Benchmark for H2O (C2221)

Volume: calculated: DFT (LDA) 7.864 Å³/atom; r²SCAN+D3(BJ) 8.343 Å³/atom; SevenNet-l3i5+D3(BJ) (machine-learned potential) 8.449 Å³/atom; r²SCAN+rVV10 8.53 Å³/atom; rev-vdW-DF2 8.569 Å³/atom; HSE06+D3 8.53 Å³/atom; MACE-MPA-0+D3(BJ) (machine-learned potential) 8.495 Å³/atom; PBE+D3(BJ) 8.525 Å³/atom | experiment: 8.13 Å³/atom (diffraction)